DFT-PBEsol gives Be4TeO7 (No. 216) a lowest zone-center optical phonon frequency (negative if imaginary) of 161.7 1/cm, an average κ_L at 300 K of 61.38 W m⁻¹ K⁻¹ and a mean phonon thermal conductivity κ_ph at 300 K, excluding phonon-isotope scattering of 64.65 W m⁻¹ K⁻¹.
DFT-PBEsol gives scheelite-type yttrium arsenate an effective mass of electrons of 0.48 mₑ.
DFT-r2SCAN predicts that ordered AuAlS0.5Se1.5 (No. 5) has a cell volume per atom of 23.7 Å3/atom.
DFT (LDA) predicts that Hf2TiSe6 (No. 148) (+3% biaxial strain parallel to (0001), zero out-of-plane strain) (remark: doubtful: the gap is so narrow that the bands may be crossed or inverted) has a calculated VBM–CBM gap of 0.12 eV.
r2SCAN+D3(BJ) gives OF2 (I41/amd) a lowest zone-center optical phonon frequency (negative if imaginary) of 11.16 1/cm.
r2SCAN+D3(BJ) predicts that Te5Se3O16 (Pm) has an average nearest-neighbor distance around Te (CN = 3) of 1.916 Å.
DFT-r2SCAN predicts that GaPS2Se2 (No. 5) has an effective mass of electrons of 0.80 mₑ.
PET-OMAD-S (machine-learned potential) gives Zr2Nb2Zn (No. 139) a bulk modulus B of 111 GPa.
evGW@r2SCAN gives Cu2ZnI4 (I-42m) (+2% uniaxial strain along [100]) a calculated smallest direct gap of 3.479 eV. As measured, Cu2ZnI4 (I-42m) has a band gap of 3.1 eV (film, optical absorption).
PET-OMAD-S (machine-learned potential) predicts that ScO2 (scandium dioxide) (No. 2) has a lowest zone-center optical phonon frequency (negative if imaginary) of 43.37 1/cm.
EAM (force field) predicts that Fe7Pd (No. 166) has a Hill shear modulus of 75.40 GPa, a VRH-averaged elastic modulus E of 198.1 GPa, an elastic constant C11 of 301.5 GPa, an elastic constant C12 of 125.6 GPa, an elastic constant C13 of 103.2 GPa and an elastic constant C33 of 324.7 GPa.
HISS+SOC predicts that Ta2S5 (No. 12) has a calculated smallest direct gap of 0.918 eV.
HISS+SOC gives La3SbTe2 (No. 71) a calculated VBM–CBM gap of 0.00 eV.
WC predicts that ZrIn2Al (I4/mmm) (on the lattice of ZrIn2Ga) has a calculated VBM–CBM gap of 0.00 eV.
MACE-MPA-0 (machine-learned potential) predicts that Cs2AgAuTe2 (No. 187) has a Hill shear modulus of 12.17 GPa, a VRH-averaged elastic modulus E of 31.03 GPa, an elastic constant C11 of 57.20 GPa, an elastic constant C12 of 26.96 GPa, an elastic constant C13 of 7.14 GPa and an elastic constant C33 of 29.35 GPa.
DFT-r2SCAN predicts that YAg4In (No. 216) has an E_form of -0.26 eV/atom.
DFT-HSE06 predicts that YPt3B (P4mm) has a cell volume per atom of 15.7 Å3/atom.
BEEF-vdW gives TlBiTe2 (R3m) (remark: without LO-TO splitting) a highest phonon wavenumber at q = 0 (without LO–TO splitting) of 111 1/cm.
DFT-PBEsol predicts that AgCdAsS4 (No. 82) has a Hill shear modulus of 18.23 GPa, a VRH-averaged elastic modulus E of 46.58 GPa, an elastic constant C11 of 57.99 GPa, an elastic constant C12 of 35.14 GPa and an elastic constant C13 of 24.74 GPa.
DFT (LDA) gives AuCrSe2 (R3m) a maximum atom-resolved spin moment of 2.752 μB.
MACE-MPA-0 (machine-learned potential) predicts that Sc2Te (P63mc) has a cell volume per atom of 26.3 Å3/atom.
DSH+SOC predicts that Ca2In4S7O (No. 160) has a calculated VBM–CBM gap of 2.71 eV.
GFN1-xTB (tight binding) gives 27R-silicon carbide ((0001) biaxial strain, ε = -1.6%) a strain energy of 9.136 meV atom⁻¹ and a mean in-plane stress (negative in compression) of -8.297 GPa.
PET-OMAD-S (machine-learned potential) gives AgNb2B6 (No. 191) a cell volume per atom of 9.4 Å3/atom.